Computed values

Al7As4Sb3 (R3, #146) (under uniaxial strain of +2.4% in the [0001] direction) was studied in LAK, where its computed min. direct gap equals 2.298 eV.

C34H42N6NiS4 (P-1, #2) (external pressure of 3 GPa) was studied in DD-r²SCANH, where its computed min. direct gap equals 2.120 eV.

Within PBEsol+D3(BJ), β-acetonitrile (ethanenitrile) is found to have a computed min. direct gap of 6.227 eV.

Cd2K2STeSe (Cm, #8) (biaxial ε∥ = -0.75%, (001) plane) was studied in PBE0, where its computed min. direct gap equals 2.831 eV.

WSe2 (tungsten(IV) selenide) (P-6m2, #187) (biaxially strained by +3% in the (0001) plane, cell otherwise fixed) was studied in r²SCAN+D3(BJ), where its computed min. direct gap equals 1.294 eV. In the lab, WSe2 (P63/mmc) shows a smallest direct gap of 1.69 eV (as the energy of the A exciton, extrapolated to 0 K, by reflectance contrast spectroscopy, on a flake 20 nm thick).

Within HSE06, ZnInCsF6 (P312, #149) is found to have a computed min. direct gap of 6.755 eV.

Ga7InTe2Se6 (P3m1, #156) (biaxial ε∥ = +1.6%, (0001) plane) was studied in HSE06+D3, where its computed min. direct gap equals 0.832 eV, its total energy per atom referenced to zero strain equals 4.060 meV/atom and its mean in-plane normal stress in the tension-positive convention equals 1.482 GPa.

Within r2SCAN, Ag2NaRbTe2 (P-3m1, #164) is found to have a computed min. direct gap of 0.926 eV.

HgZn6Se7 (R3m) was studied in TASK, where its computed min. direct gap equals 1.519 eV.

GaKTe2 (I-42d, #122) (cell parameters taken from AgGaTe2) was studied in HSE06, where its computed min. direct gap equals 2.872 eV.

HgKCl3 (Pm-3m, #221) was studied in HSE12s (remark: doubtful), where its computed min. direct gap equals 2.397 eV.

Within r2SCAN, SrZrO3 (R-3c) is found to have a computed min. direct gap of 4.309 eV.

HfS2 (hafnium(IV) sulfide) (Pa-3, #205) was studied in TASK, where its computed min. direct gap equals 1.510 eV.

CSe2 (carbon diselenide) (P42/mnm, #136) was studied in mBEEF, where its computed min. direct gap equals 2.482 eV.

Within HSE06, PbGe4O9 (lead tetragermanate) (C2, #5) (under uniaxial strain of +2.4% in the [100] direction) is found to have a computed min. direct gap of 5.379 eV.

Zr2SrBaO6 (R3m, #160) (external pressure of 15 GPa) was studied in MS0 (remark: doubtful: the cell's symmetry or starting geometry may have kept it from a lower structure), where its computed min. direct gap equals 4.001 eV.

Sn2Ge6Se6TeS (Imm2, #44) was studied in r²SCAN0, where its computed min. direct gap equals 1.229 eV.

NbBi3O7 (C2221, #20) (biaxial ε∥ = +1.6%, (010) plane) was studied in HSE06, where its computed min. direct gap equals 3.193 eV.

Within MS0, Ga2In2P3As (R3m, #160) is found to have a computed min. direct gap of 0.858 eV.

Within sX-LDA, B6As5Sb (Pm, #6) (biaxially strained by -3% in the (100) plane, cell otherwise fixed) is found to have a computed min. direct gap of 1.206 eV.

Within GW (G₀W₀@r²SCAN), LiNbO3-type lithium metatantalate is found to have a computed min. direct gap of 5.540 eV. In the lab, it shows a smallest direct gap of 4.9 eV (298 K).

Within HSE06, Pb2GeO4 (lead orthogermanate) (I4/mmm, #139) is found to have a computed min. direct gap of 3.386 eV and a median energy of optical excitations of 7.161 eV.

Pb5S2Se2Te (C2/m, #12) was studied in PBEsol, where its computed min. direct gap equals 0.186 eV.

MoWO6 (P4/mmm, #123) was studied in HSE06, where its computed min. direct gap equals 1.268 eV.

TiSr3SiO7 (I4mm, #107) was studied in r2SCAN, where its computed min. direct gap equals 2.546 eV.

BTe (Fmm2, #42) (shear strain of +1.12% between the [010] and [100] directions) was studied in M08-HX, where its computed min. direct gap equals 5.340 eV.

Within M08-SO, C20H10N4O2 (P-1) (at 2 GPa) is found to have a computed min. direct gap of 4.065 eV.

C7H5Br2NO2 (P-1, #2) (under uniaxial strain of -3% in the [001] direction) was studied in OFR2, where its computed min. direct gap equals 2.770 eV.

C8H6N2O2S4 (P-1, #2) (external pressure of 2 GPa) was studied in rSCAN, where its computed min. direct gap equals 1.199 eV.

Within DD-RSH-CAM, nitronium nitrate (nitrogen(V) oxide) (P63/mmc, #194) (external pressure of 1 GPa) is found to have a computed min. direct gap of 6.153 eV.

Within LDA, CaSnO3 (calcium metastannate) (R-3, #148) is found to have a computed min. direct gap of 3.325 eV.

high-pressure uranic oxide (shear strain of +1.8% between the [100] and [010] directions) was studied in SOGGA11-X, where its computed min. direct gap equals 6.234 eV. Experiment gives unstrained UO3 (P21) a band gap of 2.17 eV (experimental value quoted from Idriss).